Formula & Space group & Theory & Modulus of elasticity in shear [GPa] & Elastic modulus [GPa] & Negative ratio of transverse to axial strain & Crystal density [g cm⁻³] & Bulk modulus (K) [GPa] & Universal anisotropy index A^U & experimental value \\
\hline
triclinic C7H16F3NO3S & P-1, triclinic & r²SCAN+rVV10 & 4.7 & 12.1 & 0.30 & 1.46 & 10.0 & 2.9 & - \\
RbSrCl3 & Pnma & r²SCAN+rVV10 & 8.6 & 22.9 & 0.33 & 2.85 & 21.9 & 0.92 & - \\
monoclinic TmSeO3F & P21/c, monoclinic & r2SCAN meta-GGA & 50.7 & 125 & 0.23 & 6.74 & 71.8 & 0.62 & - \\
MoN2 & P-6m2 & r2SCAN meta-GGA & 218 & 541 & 0.24 & 7.26 & 337 & 0.37 & MoN2 (3-layer polytype, R3m): bulk modulus = 77 GPa (powder, 300 K, synchrotron XRD in diamond-anvil cell) \\
cubic Hf-Ru-Ir-Al compound HfRuIrAl & F-43m, cubic & r2SCAN meta-GGA & 131 & 331 & 0.26 & 13.6 & 231 & 0.00 & - \\
tetragonal Ca3CoSe4O12 & I41/a, tetragonal & r²SCAN+U & 14.9 & 40.8 & 0.37 & 3.51 & 51.1 & 0.95 & - \\
monoclinic Mg-Zn-Al compound MgZn3Al2 & C2/c, monoclinic & r2SCAN meta-GGA & 25.7 & 69.1 & 0.35 & 4.72 & 74.3 & 0.91 & - \\
cubic Ca3PI3 & I4132, cubic & r²SCAN+rVV10 & 19.4 & 47.1 & 0.22 & 3.83 & 27.6 & 0.16 & - \\
monoclinic Fe2Sc2GeSiC & Cm, monoclinic & r2SCAN meta-GGA & 73.3 & 184 & 0.26 & 5.19 & 125 & 0.75 & - \\
inverse spinel copper(II) gallate & Imma, orthorhombic & r2SCAN meta-GGA & 80.9 & 214 & 0.32 & 6.20 & 197 & 0.58 & CuGa2O4 (spinel, Fd-3m): density = 6.17 g/cm³ (X-ray density) \\
orthorhombic Fe-Ni compound FeNi5 & Amm2, orthorhombic & r2SCAN meta-GGA & 84.6 & 224 & 0.32 & 9.01 & 213 & 0.30 & - \\
orthorhombic lanthanum copper scandium sulfide La2CuScS5 & Pnma, orthorhombic & r2SCAN meta-GGA & 40.2 & 104 & 0.29 & 4.74 & 82.2 & 0.26 & - \\
V2MoB2 & P4/mbm & r2SCAN meta-GGA & 202 & 490 & 0.21 & 7.04 & 283 & 0.07 & - \\
orthorhombic Y-Mg compound Y3Mg5 & Cmmm, orthorhombic & r2SCAN meta-GGA & 27.2 & 67.3 & 0.24 & 3.04 & 42.5 & 2.2 & - \\
K3LiSi4 & Pnma & r2SCAN meta-GGA & 8.0 & 21.3 & 0.32 & 1.72 & 19.9 & 0.83 & - \\
orthorhombic Y-Pd-Al compound YPdAl & Pnma, orthorhombic & r2SCAN meta-GGA & 32.2 & 87.4 & 0.36 & 6.21 & 103 & 0.90 & - \\